Simulation summary

Calculations on a Li-on-Zn substitution (14-fold site) in NbCu2Zn3 (P4/mmm) (1 out of 12) with optPBE-vdW (remark: doubtful: it includes the strain energy of another functional's geometry) yield a substitution energy of -0.23 eV. With HISS, we obtain for the (001) surface of Ca2BN2F (Pnma) (14.9 Å film) a calculated smallest direct gap of 4.014 eV. Measurements on FePt (L1_0, P4/mmm) find a saturation moment per atom of 1.7 μB (approximate value, magnetometry). Calculations on FePt (C2/m) with r2SCAN-L yield a magnetic moment of 1.64 μB/atom. Calculations on Co6Ni3Cu (Amm2) with GGA-PBEsol yield a lowest optical phonon at the zone centre (negative if imaginary) of 151.0 cm⁻¹. Calculations on HfNi15Mn16 (Fm-3m) with PBEsol+DMFT yield a largest lasting moment of a d shell in the paramagnet of 3.628 μB and a largest instantaneous moment of a d shell of 3.762 μB. Calculations on an Au-on-Cd substitution in NiCd3 (Pm-3m) (8.33% Au-doped) with GGA-PBEsol yield a density of states within about 0.4 eV of the Fermi level of 0.452 states/eV per atom. With MS1, we obtain for Ag8Al3 (100) (C2/m) (slab thickness = 8.8 Å) a density of states within about 0.2 eV of the Fermi level of 0.311 states/eV per atom. Experimentally, LiLa2RuO6 (P21/c) has an ordered moment of 2.2 μB (for Ru, give or take 0.2, by neutron diffraction). With HISS, we obtain for double perovskite LiLa2RuO6 (remark: not the ground state) a calculated widest gap near the Fermi level of 3.226 eV, a calculated gap between filled and empty levels of 3.226 eV and a largest spin moment on one atom of 1.944 μB.